With DFT (PBEsol), we obtain for hexagonal AlLiPI [P6$_{3}$mc, hexagonal] ((0001) biaxial strain, ε = -1%) a volume of 25.4 Å³ per atom.
With GFN1-xTB (tight binding), we obtain for NiSi2 [Fm-3m] a volume of 15.0 Å³ per atom. Experimentally, it has a volume of 13.17 Å³/atom (diffraction).
Calculations on hcp Ag [P6$_{3}$/mmc, hexagonal] with DFT-LDA yield a volume of 16.0 Å³ per atom. Experimentally, Ag (P63/mmc) has a volume of 17.81 Å³/atom (diffraction).
Calculations on YAlN2 [P4/mmm] with DFT-LDA yield a volume of 11.7 Å³ per atom.
Calculations on cubic Ga$_{4}$AsP$_{3}$ [P-43m, cubic] with DFT (PBE) yield a volume of 21.5 Å³ per atom.
With MACE-MPA-0 (machine-learned potential), we obtain for orthorhombic CoFeB$_{2}$ [Pmn2$_{1}$, orthorhombic] ((010) biaxial strain, ε = +0.75%) a volume of 7.8 Å³ per atom.
Calculations on HfZrO4 [P4/mmm] with r2SCAN meta-GGA yield a volume of 10.8 Å³ per atom.
With LAK, we obtain for orthorhombic VTiN$_{2}$ [Pmm2, orthorhombic] ((010) biaxial strain, ε = +1%) a volume of 9.6 Å³ per atom.
With MEAM (force field), we obtain for hcp Fe ((0001) biaxial strain, ε = +1.5%) a volume of 12.0 Å³ per atom. In the lab, unstrained Fe (Im-3m) shows a volume of 11.73 Å³/atom (diffraction).
With DFT (PBEsol), we obtain for orthorhombic KAs [P2$_{1}$2$_{1}$2$_{1}$, orthorhombic] (under an applied pressure of 3 GPa) a volume of 27.0 Å³ per atom. In the lab, KAs (P212121) at ambient pressure shows a volume of 31.13 Å³/atom (293 K, diffraction).
With rev-vdW-DF2, we obtain for rhombohedral In$_{4}$NAsSb$_{2}$ [R3m, rhombohedral] a volume of 29.4 Å³ per atom.
With GFN1-xTB (tight binding), we obtain for CoNi4Si10 [R-3m] (+0.75% uniaxial strain along [0001]) a volume of 14.7 Å³ per atom.